Computed values

compound  symmetry  case  theory  remark  result  observed
defect chalcopyrite manganese gallium selenide  -  (001) plane strained biaxially by -3.6%  PBEsol  -  wavenumber of the lowest-lying optical phonon at the Brillouin zone centre (negative if imaginary) 67.63 cm^-1  -
Ni4PdCr  F-43m  -  HSEsol  not the ground state  magnetization M 1.18 μB/atom  -
RhKS2  R-3m  -  HSE06  -  formation energy -0.65 eV/atom  -
Ga3AlAs2Sb2  P3m1  -  PBEsol  -  wavenumber of the lowest-lying optical phonon at the Brillouin zone centre (negative if imaginary) 35.99 cm^-1; direction-averaged lattice contribution to the thermal conductivity at 300 K 16.50 W/(m K); lattice thermal conductivity perpendicular to the c axis at 300 K 18.90 W/(m K); κ_L,c(300 K) 11.71 W/(m K); directionally averaged lattice thermal conductivity at 300 K without isotope scattering 16.77 W/(m K)  -
TiGeO4  I-4m2  -3% biaxial strain in the (001) plane, other dimensions held  rigid-ion Morse (force field)  -  energy relative to the unstrained structure 37.64 meV/atom; average in-plane stress (tensile positive) -20.34 GPa  -
Zr3PdAl3Ge2  P-62m  -  PBEsol  -  C33 202.4 GPa; C44 84.35 GPa; Hill-averaged Poisson ratio 0.332; isotropic aggregate V_P 5.536 km/s; shear sound speed (polycrystalline) 2.776 km/s; θ_D from the mean sound velocity 359.6 K  -
InNi4Sc  F-43m  -  N12  -  formation energy -0.44 eV/atom  -
Al4CdSb4S  R3m  -  HSE06  -  formation energy -0.40 eV/atom  -
Sr2CuGa  R3m  -  r2SCAN+SOC  doubtful  mean Fermi velocity ⟨v_F⟩ 3.043 10⁵ m/s  -
cesium hexafluoroosmate(V) (CsOsF6)  R-3m  -  r2SCAN  -  wavenumber of the lowest-lying optical phonon at the Brillouin zone centre (negative if imaginary) -37.71 cm^-1  -
Sn2CdPtBa  Imm2  -  r2SCAN  without LO-TO splitting  maximum zone-center phonon frequency (no LO-TO splitting) 166 cm^-1  -
ZnSiS3  R-3  -  vdW-DF-C09  -  formation energy -0.76 eV/atom  -
Zn2HgCd3Se6  Cm  -  Stillinger-Weber (force field)  -  Hill-averaged shear modulus G_H 28.26 GPa; Hill-averaged Young's modulus 72.86 GPa; ω_max(Γ) of the simulation cell 312.7 cm^-1; Hill-averaged Poisson ratio 0.289; isotropic aggregate V_P 3.959 km/s; shear sound speed (polycrystalline) 2.156 km/s  -
KSrRhH6  F-43m  +2% biaxial strain in the (110) plane  r2SCAN  -  wavenumber of the lowest-lying optical phonon at the Brillouin zone centre (negative if imaginary) 110.2 cm^-1; average ε_∞ 3.351; static refractive index n(0) averaged over directions 1.831  -
K2Cs2OI2  I4/mmm  -  r2SCAN+D3(BJ)  -  formation energy -1.68 eV/atom  -
GaIn5P4Sb2  C222  -0.5% [010] uniaxial strain  r2SCAN  -  V/N 27.5 Å3/atom  -
Sn2Ge5Pb  R3m  -  PET-MAD-S 1.6 (machine-learned potential)  -  wavenumber of the lowest-lying optical phonon at the Brillouin zone centre (negative if imaginary) 28.33 cm^-1  -
Al4NiCuRh6  I4/mmm  -  HSE06  -  V/N 13.0 Å3/atom  -
GaGe2Sb  I-42d  -  LDA  -  V/N 25.1 Å3/atom  -
Ti2ZrHfS8  P3m1  -2% [11-20] uniaxial strain  MACE-MPA-0+D3(BJ) (machine-learned potential)  -  energy relative to the unstrained structure 3.728 meV/atom; uniaxial normal stress (compression negative) -2.959 GPa  -
ordered Ta0.5Nb0.5W  Pm  -  PBEsol  -  electronic density of states near the Fermi level (within about 0.2 eV) 0.689 states/eV per atom; mean Fermi velocity ⟨v_F⟩ 5.973 10⁵ m/s; Hill-averaged shear modulus G_H 87.17 GPa; Hill-averaged Young's modulus 234.9 GPa; ħω_p (directional average) 7.618 eV; direction-averaged ρλ 6.973 10⁻¹⁶ Ω m²  -
Ca2PF  Pmmn  +3% biaxial strain in (001), no Poisson relaxation  r2SCAN  without LO-TO splitting  maximum zone-center phonon frequency (no LO-TO splitting) 317 cm^-1  -
barium titanium sulfide (BaTiS3)  P4mm  -  r2SCAN  -  formation energy -1.92 eV/atom  -
Fe3Ge  Fm-3m  +1.2% uniaxial strain along [111]  MACE-MPA-0 (machine-learned potential)  without LO-TO splitting  maximum zone-center phonon frequency (no LO-TO splitting) 245 cm^-1  -
CuAl  P6/mmm  -1.2% [1-100] uniaxial strain  HSEsol  -  V/N 14.7 Å3/atom  unstrained CuAl (C2/m): volume 14.03 Å³/atom (diffraction)
ordered W0.5Mo0.5Rh  Pmmm  -  PBEsol  -  formation energy -0.20 eV/atom  -
Ru2CaSrGe2  P4mm  -  PBEsol  -  bulk modulus K 57 GPa  -
CsRbO  F-43m  -  LAK  -  harmonic average of the effective mass of holes over crystal directions 2.813 m_e; median energy of optical transitions 6.098 eV  -
Pt3Ge2  P-3m1  on the lattice of Rh3Ge2  HSE06  -  theoretical band-gap energy 0.00 eV  -
rhombohedral lanthanum gallate  R-3c  -  HSE06+BSE  -  index of refraction n at a wavelength of 589 nm accounting for electron-hole attraction 2.183  -
Pd2La2GeAs  P-6m2  at a pressure of 4 GPa  rev-vdW-DF2  -  V/N 22.1 Å3/atom  -
Sn2Cs2Cl5I  Amm2  +2% biaxial strain in (001), no Poisson relaxation  HSE06  without LO-TO splitting  maximum zone-center phonon frequency (no LO-TO splitting) 267 cm^-1  -